| Crystal | Space group | Functional | Cell volume per atom [Å^3/atom] | experimental value |
|---|---|---|---|---|
| SnHfB | P-3m1 | r²SCAN | 16.3 | - |
| ZrSc₄N₄ | R-3m | r²SCAN | 13.1 | - |
| In₅Ni₃Rb₃ | P-6m2 | r2SCAN+rVV10 | 35.7 | - |
| TaCs₃S₄ | Pnma | r2SCAN+rVV10 | 35.3 | volume 35.46 Å³/atom (153 K, diffraction) |